Calculated properties

Calculations on rutile ZnF2 [P42/mnm] with HSE06 yield a calculated electronic band gap of 6.16 eV. As measured, it has a band gap of 7.0 eV.
With r²SCAN, we obtain for CdNi2Er2 [P4/mbm] (remark: 4f levels left out) a calculated electronic band gap of 0.00 eV.
With the Bethe-Salpeter equation (on r2SCAN's bands), we obtain for Pb7SeCl12 [R-3] a S_1 exciton binding energy (BSE) of 0.400 eV, a singlet–triplet energy gap ΔE_ST of 252.6 meV, a first bright exciton's oscillator strength in its most strongly absorbed polarisation of 2.7 per nm³, a total oscillator strength per unit volume of the lowest-energy bright exciton of 0.91 per nm³, a splitting between the lowest singlet and the first non-dark singlet of 0.000 meV and an energy separation from S_1 to the first bright excitonic state of 0.000 meV.
With r2SCAN+rVV10, we obtain for In4Te2Se3 [C2/m] an average volume per atom of 27.0 A^3/atom.
Calculations on kesterite-type CZGS (temperature: 300, bands: hse06, carriers: electrons, doping: 19) with r2SCAN's bands fitted to HSE06's (with spin-orbit coupling) yield an electronic band gap used (HSE06 hybrid functional, spin-orbit effects included) of 1.91 eV.
Calculations on ordered Mg0.75Zn0.25S [P-43m] with HSE06 yield a calculated minimum direct energy gap of 4.10 eV.
Calculations on K2SiAs2 [Ibam] with r²SCAN yield a κ_L along a at 300 K (BTE, r2SCAN) of 1.12 W/(m K), a lattice contribution to the thermal conductivity along b at 300 K (Boltzmann transport, r2SCAN meta-GGA) of 0.87 W/(m K), a c-axis phonon thermal conductivity κ_ph at T = 300 K (Boltzmann transport equation, r²SCAN meta-GGA) of 2.80 W/(m K), a phonon mean free path at 50% cumulative lattice thermal conductivity at 300 K (BTE, r2SCAN) of 16.6 nm, a mean κ_lat at 300 K with no phonon–isotope scattering (r2SCAN phonon BTE) of 1.62 W/(m K) and a Γ_4ph/Γ_total of heat-carrying phonons at 300 K (r2SCAN, BTE) of 11.6 %.
With r²SCAN, we obtain for BeAs2 [I4_122] an electron effective mass in the lightest direction of 0.29 m0, a largest principal value of the conduction-band effective mass tensor of 0.45 m0, an energy of the next band above the CBM at the same k-point, relative to the CBM of 1.22 eV, a minimum CB to CB+1 separation ΔE_min around the CBM of 0.75 eV, an energy separation between the CBM and the opposite-spin conduction band edge of 0.00 eV and a smallest principal effective mass of holes of 0.24 m0.
Calculations on Gd2CuO4 [I4/mmm] with r²SCAN yield a calculated electronic band gap of 0.30 eV. Experimentally, it has a band gap of 1.41 eV (powder, diffuse reflectance).
With r²SCAN, we obtain for gamma-silver tungsten oxide [Fd-3m] a density ρ of 7.55 g/cm^3, an energy above the convex hull of competing phases of 16 meV/atom and a cohesive energy per atom of 4.98 eV/atom. When Ag2WO4 (high-temperature, Pnn2) is measured, the density is 7.88 g/cm³.
With anisotropic Eliashberg theory in r2SCAN, we obtain for ZnPd7Sr2P3 [I-4m2] a T_c (anisotropic Eliashberg, r2SCAN, any SOC correction included) of 0.1 K.
With phonons alone in r2SCAN, at 300 K, we obtain for NiTa2As [P2_1/m] an electron MFP at 300 K from r²SCAN of 4.6 nm.